Simulation summary

SnGe (tin germanide) (space group P2₁/m, #11), neutral Ge vacancy (VGe) (next to 4 Sn), in the tin-rich limit, using a cell of 24 atoms
functional: PET-OMat-S (machine-learned potential)
ΔEf: 1.34 eV

zinc germanium nitride (ZnGeN₂) (space group R-3m, #166), (10-10)-oriented surface, 5.1 Å slab
functional: DFT-LDA
calculated band-gap energy: 0.00 eV
measured: bulk ZnGeN2 (Pna21): band gap 3.3 eV (approximate value)

silver indium telluride (AgInTe₂) (space group R-3m, #166)
functional: MACE-MPA-0 (machine-learned potential)
formation energy from the elements: -0.22 eV/atom
measured: AgInTe2 (I-42d): formation enthalpy -115.1 kJ/mol, or -0.2982 eV/atom (powder, 298 K, solid-state EMF at 420-489 K)

Zr₂AlN (zirconium aluminum nitride) (space group P6₃/mmc, #194), neutral Al vacancy (VAl), 32-atom simulation cell, with respect to the elemental phases
functional: PET-OMAD-S (machine-learned potential)
ΔEf: 2.69 eV

Ga₂Al₂GeO₈ (space group C2/m, #12), (0 0 1)-oriented surface, 7.6 Å slab
functional: DFT (r2SCAN)
ionization energy: 6.98 eV

CsCl-type FeTi
functional: DFT (r2SCAN)
average DOS within approximately ±0.4 eV of the Fermi level: 0.251 states/eV per atom

SnGeTe₂ (space group Cm, #8), (0 1 0)-oriented surface, 8.6 Å slab
functional: HSE06@PBE
ionization energy: 4.92 eV

lutetium nickel borocarbide (LuNi₂B₂C) (space group I4/mmm, #139), neutral B vacancy (VB), 30-atom simulation cell, with respect to the elemental phases
functional: DFT (PBE)
remark: doubtful: it includes the strain energy of another functional's geometry
ΔEf: 1.51 eV

KNaTiF6 (space group F-43m), Rb substituting for K, 1 in 4
functional: DFT (PBE)
ΔE_sub: 0.00 eV

L12 Fe3Pt (space group Pm-3m), (111) surface, 8.5 Å film
functional: DFT (PBEsol)
total magnetic moment per atom: 2.14 μB/atom

MgCdZnTe₃ (magnesium cadmium zinc telluride) (space group P3m1, #156), I replacing Te (ITe) (next to 4 Cd), 1-in-18 replacement
functional: DFT (r2SCAN)
a: 4.527 Å
unit cell dimension c: 22.33 Å
doped-site bond distance d_avg, averaged over the 4 nearest neighbours: 3.036 Å
lattice volume change on a per-atom basis: 1.537 %

strontium fluoride (SrF₂), (110)-oriented film, ca. 8 Å thick, outermost strontium exchanged for lead
functional: DFT (PBE)
electron affinity (EA): 1.71 eV

Ga₂TeSe (space group P3m1, #156), Br replacing Se (BrSe) (site 3 of 4), 1-in-12 replacement
functional: PBE+D3(BJ)
a: 3.949 Å
unit cell dimension c: 32.46 Å
doped-site bond distance d_avg, averaged over the 3 nearest neighbours: 2.724 Å
lattice volume change on a per-atom basis: 0.489 %

Al₅In₃Ga₂As₁₀ (aluminum indium gallium arsenide) (space group Pm, #6)
functional: LAK
harmonic average of the effective mass of holes over crystal directions: 0.214 m₀

hcp yttrium
functional: PET-MAD-S 1.6 (machine-learned potential)
V/N: 33.6 Å3/atom
measured: volume 33.01 Å³/atom (diffraction)

willemite-II silicon nitride, neutral N vacancy (VN), supercell of 28 atoms
functional: DFT (PBE)
net μ_spin per cell: 1 μB
max. atomic spin moment ms: 0.100 μB